DFT results

HOF (No. 19) (at p = 4 GPa) was studied in HSE06+D3 (remark: doubtful: two programs disagree under rVV10), where its lattice constant c equals 5.499 Å and its change in volume equals -17.75 %.

Within MACE-MPA-0 (machine-learned potential), RuLa (No. 194) is found to have an elastic constant C44 of 17.57 GPa, a Poisson's ratio (Hill average) of 0.401, a longitudinal speed of sound in a polycrystal of 3.621 km/s, a transverse speed of sound in a polycrystal of 1.472 km/s and an elastic Debye temperature of 168.1 K.

SnMn2CuO6 (No. 146) was studied in mBEEF, where its net magnetic moment equals 0.8 μB per atom.

Within PBEsol+SOC, Rb2PoCl6 (Fm-3m) is found to have a formation energy of -1.3 eV per atom.

CuSrO6I (No. 149) ([1-100] axis strained uniaxially by +1.5%) was studied in r2SCAN+D4, where its net magnetic moment equals 0.2 μB per atom.

RhMgF6 (No. 148) was studied in GGA-PBEsol, where its density of states within about 0.2 eV of the Fermi level equals 0.836 states/eV per atom, its spin polarisation near the Fermi level equals -96.54 % and its largest spin moment on one atom equals 0.574 μB.

ordered CaHf0.5Zr0.5Sb0.5P1.5 (No. 6) (-1% (001) biaxial strain) was studied in HSE, where its calculated band gap equals 0.0 eV.

MnLaSi (No. 129) was studied in GGA-PBEsol, where its volume equals 20 Å³ per atom.

Within r²SCAN, CaAg2Ge2 (I4/mmm) (on the lattice of CaNi2Ge2) is found to have a resistivity times mean free path, ρλ (along c) of 10.89 10⁻¹⁶ Ω m².

Al3NiCoRu (No. 99) ((001) plane strained biaxially by +2%, remaining dimensions unchanged) was studied in r²SCAN, where its density of states within about 0.2 eV of the Fermi level equals 0.362 states/eV per atom, its Drude plasma energy (mean over directions) equals 4.009 eV, its Drude plasma energy (in the basal plane) equals 4.271 eV, its resistivity times mean free path, ρλ (mean over directions) equals 16.69 10⁻¹⁶ Ω m², its resistivity times mean free path, ρλ (in the basal plane) equals 13.90 10⁻¹⁶ Ω m² and its resistivity times mean free path, ρλ (along c) equals 27.89 10⁻¹⁶ Ω m².

Zn3Cd3SeTe5 (P3m1) was studied in GGA-PBEsol, where its shear modulus (Hill average) equals 17.07 GPa, its Young's modulus (Hill average) equals 45.52 GPa, its elastic constant C11 equals 66.97 GPa, its elastic constant C12 equals 34.91 GPa and its elastic constant C13 equals 29.75 GPa.

Within PET-OMat-S+D3(BJ) (machine-learned potential), MgZnS2 (Pmn21) is found to have a mean lattice thermal conductivity at 300 K of 7.075 W/(m K) and a mean lattice thermal conductivity at 300 K with a single isotope of each element of 7.246 W/(m K).

Within GGA-PBEsol, Ga2CoNb (No. 123) is found to have an elastic constant C12 of 127.6 GPa, an elastic constant C13 of 145.8 GPa, an elastic constant C33 of 231.9 GPa, an elastic constant C44 of 117.3 GPa, a largest spin moment on one atom of 0.384 μB and a Poisson's ratio (Hill average) of 0.311.

Zn2F3I (No. 8) was studied in vdW-DF3-opt1, where its calculated band gap equals 2.7 eV.

Within r²SCAN, NiNb5 (No. 65) (-1% (001) biaxial strain) is found to have a lowest optical phonon at the zone centre (negative if imaginary) of 92.25 cm⁻¹.

Within r²SCAN, CaO3 (Aea2) is found to have a hole mass (harmonic mean over directions) of 1.984 m_e.

Within HSE, AgBaSb (No. 109) is found to have a calculated band gap of 0.7 eV.

cristobalite-type aluminum orthophosphate (No. 82) was studied in PET-MAD-S 1.6 (machine-learned potential), where its energy relative to the Cmcm structure equals -46.64 meV/atom.

Within LAK, Zr2AgCu (P4mm) is found to have a density of states within about 0.2 eV of the Fermi level of 0.572 states/eV per atom and a mean Fermi velocity of 4.602 10⁵ m/s.

Within DFT-LDA, Ag2PdNiO4 (No. 10) (remark: doubtful: it includes the strain energy of another functional's geometry) is found to have an energy of mixing from PdAgO2 and NiAgO2 in the P2/m structure of 28.36 meV/atom.

Within GGA-PBEsol, ZnSrBaGe (No. 160) is found to have a bulk modulus of 25 GPa.

ordered Ga0.75Al0.25N (No. 156) (-1.2% (0001) biaxial strain) was studied in r²SCAN, where its lattice constant a equals 3.129 Å, its lattice constant c equals 10.35 Å, its density equals 5.527 g/cm³, its mean distance to the nearest neighbour equals 1.913 Å, its shortest distance from Al to its first shell of neighbours equals 1.886 Å and its longest distance from Al to its first shell of neighbours equals 1.899 Å.

Within HISS, CoIrMoW (No. 47) is found to have a calculated band gap of 0.0 eV.

Within r²SCAN, Ca2Au3Si (Pmm2) (on the lattice of Sr2Au3Si) is found to have a mean distance to the nearest neighbour of 2.781 Å and a mean distance from the Ca site to its 12 nearest neighbours of 3.355 Å.

VTiSiC3 (P3m1) (+1.2% shear strain between [11-20] and [1-100]) was studied in vdW-DF3-opt1, where its density of states within about 0.2 eV of the Fermi level equals 0.436 states/eV per atom.

Within HSE, VCuAl (P4/nmm) is found to have a calculated band gap of 0.0 eV.

Within PBEsol+DMFT, cubic SrRuO3 (Pm-3m) is found to have a largest lasting moment of a d shell in the paramagnet of 1.067 μB, a largest instantaneous moment of a d shell of 1.785 μB and a mass enhancement of the quasiparticles of 2.264.

SnPtCuSc (No. 216) was studied in PET-MAD-S 1.6 (machine-learned potential), where its volume equals 17 Å³ per atom.

Within HSE, rhombohedral barium bismuth oxide (+2.25% (11-20) biaxial strain) is found to have a volume of 17 Å³ per atom. As measured, unstrained BaBiO3 (R-3) has a volume of 16.58 Å³/atom (diffraction).

Within GGA-PBEsol, Cd2Ir3Zr2 (No. 166) is found to have a density of states within about 0.2 eV of the Fermi level of 0.501 states/eV per atom, a shear modulus (Hill average) of 44.30 GPa, a Young's modulus (Hill average) of 121.2 GPa, an elastic constant C11 of 253.7 GPa, an elastic constant C12 of 140.4 GPa and an elastic constant C13 of 92.97 GPa.

Within r2SCAN+D3(BJ), ordered YBr2I0.5Cl0.5 (No. 8) (remark: without LO-TO splitting) is found to have a highest zone-center phonon frequency of 249 cm⁻¹.

Within N12, double perovskite NbScBa2O6 (No. 225) is found to have a lowest optical phonon at the zone centre (negative if imaginary) of 85.48 cm⁻¹.